Within RPBE, rhombohedral ZnIn₂S₄ (R3m, No. 160) (compare: structure) is found to have a volume calculated with the RPBE functional of 31.22 A^3/atom and a RPBE formation energy of -0.548 eV/atom. Experiment gives it a volume of 22.65 Å³/atom (diffraction).
FeSi-type PtGa (compare: structure) was studied in RPBE, where its volume calculated with the RPBE functional equals 15.68 A^3/atom and its RPBE formation energy equals -0.614 eV/atom. In experiments on it, the formation enthalpy is -114.6 kJ/mol (298 K, direct synthesis calorimetry).